Calculated properties

| Formula | Space group | Method | Computed band gap [eV] | measured |
|---|---|---|---|---|
| Al2GeTe | I-42d | DD-r2SCANH with spin-orbit coupling | 1.6 | - |
| NaSrBr3 | R3c | G0W0 with spin-orbit coupling | 7.2 | - |
| InAsTe3 | R3m | HSEsol | 0.4 | - |
| ZrI2 | R-3m | DFT-HSE06 | 0.8 | ZrI2 (α (β-MoTe2 type), P21/m): band gap = 0.1 eV (approximate, electrical) |
| MgZn2O3 | Cmc21 | HSE06+D3 | 3.5 | MgZn2O3 (alloy, P63mc): band gap = 3.99 eV (film, optical transmission) |
| GeAs2Te4 | R-3m | DFT-HSE06 | 0.5 | - |
| Ga2SnTe4 | I422 | DFT-HSE06 | 1.2 | - |
| TlCu3In6SiTe13 | P1 | an optimally tuned hybrid with spin-orbit coupling | 1.3 | - |